Simulation summary

Calculations on selenium-site bismuth (Bi_Se) (next to 3 Mo) in ordered Mo0.5W0.5Se2 (P-6m2) (1/16 substitution) with r2SCAN+rVV10 yield a maximum atom-resolved spin moment of 0.120 μB.
With HSE06, we obtain for a (110)-oriented slab of AlN (~11 Å thick) a theoretical min. direct gap of 4.007 eV.
Calculations on ordered Si0.5Ge2.5N4 (Cc) with MACE-MPA-0 (machine-learned potential) yield a Voigt–Reuss–Hill shear modulus of 85.70 GPa and a VRH Young's modulus of 218.6 GPa.
With PBEsol, we obtain for silicon-site gallium (Ga_Si) (site 2 of 2) in HfZrSi2O8 (I-4m2) (Ga doping level: 16.7%) a lattice parameter along the a axis of 6.608 Å, a c-axis length of 6.066 Å, a mean dopant–neighbour distance over the 4 closest atoms of 1.797 Å and a volume change per atom of 1.907 %.
With rev-vdW-DF2, we obtain for a 2D sheet of GeSb2SeTe3 (R3m) (number of layers: 1) a directional harmonic mean hole mass ⟨1/mh*⟩⁻¹ of 1.039 m₀.
Calculations on the (001) CdSe2O5 surface (C2/c) (thickness t = 13.1 Å) with PBEsol+D3 yield an electron affinity χ of 3.6 eV.
Calculations on the (001) Sc2AlN3 surface (Immm) (thickness t = 13.9 Å) with PBE yield an ionization energy of 3.4 eV.
With PBE, we obtain for the (001) W3Ge2Si4 surface (C2/m) (thickness t = 9.0 Å) (remark: doubtful: it includes the strain energy of another functional's geometry) a surface energy σ of 2.6 J m⁻².
With PBE+D3(BJ), we obtain for MnBi2Te4 (R-3m) a maximum atom-resolved spin moment of 4.170 μB. In experiments on MnBi2Te4 (R-3m), the ordered moment is 4.04 μB (for Mn, 10 K, neutron powder diffraction).
With PBEsol, we obtain for the (010) ordered Hf0.5Ti0.5Si2 surface (Amm2) (thickness t = 7.2 Å) a mean nearest-neighbour (NN) spacing of 2.486 Å, a film thickness t from the outermost nuclear positions of 5.945 Å and a shortest nearest-neighbor distance of 2.375 Å.
Calculations on titanium-site zirconium (Zr_Ti) in TiTaSi4 (C2) (1/5 substitution) with r²SCAN yield a lattice parameter along the a axis of 3.551 Å, a unit cell dimension b of 13.90 Å, a c-axis length of 3.584 Å, a mean dopant–neighbour distance over the 10 closest atoms of 2.724 Å and a volume change per atom of 1.929 %.
With PBE, we obtain for bcc In an electronic density of states near the Fermi level (within about 0.2 eV) of 0.475 states/eV per atom and a Fermi velocity averaged over the Fermi surface of 14.49 10⁵ m/s.
Calculations on the (11-20) Cs2FI surface (R-3m) (thickness t = 7.2 Å) with PBEsol yield an ionization energy of 4.6 eV.
Calculations on the (11-20) ordered Mg0.5Zn0.5O surface (R-3m) (thickness t = 8.9 Å) with LDA yield an electron affinity χ of 3.9 eV.
With r²SCAN, we obtain for the (0001) C40 NbSi2 surface (thickness t = 8.8 Å) an electronic density of states near the Fermi level (within about 0.2 eV) of 0.722 states/eV per atom.
Calculations on the (100) KH2N surface (P42/ncm) (thickness t = 12.4 Å) with PBEsol yield a surface energy σ of 0.1 J m⁻².
Calculations on BaSrZnTeO6 (F-43m) with PBEsol+U yield a Voigt–Reuss–Hill shear modulus of 67.35 GPa, a VRH Young's modulus of 173.3 GPa, a frequency of the highest optical mode at Γ in the computed cell of 711.7 cm^-1, a Poisson's ratio (Voigt–Reuss–Hill average) of 0.286, a longitudinal wave speed cL in a polycrystal of 5.785 km/s and a S-wave velocity of the polycrystalline material of 3.164 km/s.
With PET-OMat-S (machine-learned potential), we obtain for TaWC2 (P-6m2) a mean atomic volume of 11 Å³/atom.
Calculations on ordered Sn0.375Si0.125Ge0.5 (P-43m) with PET-OMat-S (machine-learned potential) yield a mean atomic volume of 28 Å³/atom.
Calculations on a neutral barium vacancy (V_Ba) (site 2 of 3) in 6H-Ba4Ta2O9 (P63/m) (30-atom supercell) with PBEsol yield a total magnetization of the cell of 1.998 μB and a maximum atom-resolved spin moment of 0.269 μB.
With r²SCAN, we obtain for SrCl2 (Pnnm) an enthalpy of formation of -2.8 eV per atom. Experiment gives SrCl2 (cubic, Fm-3m) a formation enthalpy of -828.9 kJ/mol (298 K).
With MACE-MPA-0 (machine-learned potential), we obtain for SnSi2O6 (C2) a mean atomic volume of 15 Å³/atom.
Calculations on the (010) surface of TiIrSi2 (Pmc21) (9.3 Å film) with vdW-DF-cx yield an electronic density of states near the Fermi level (within about 0.2 eV) of 0.671 states/eV per atom.
Calculations on the (110) surface of chalcopyrite ZnSnAs2 (I-42d) (4.1 Å film) with SCAN (remark: doubtful: it includes the strain energy of another functional's geometry) yield a surface energy σ of 0.6 J m⁻².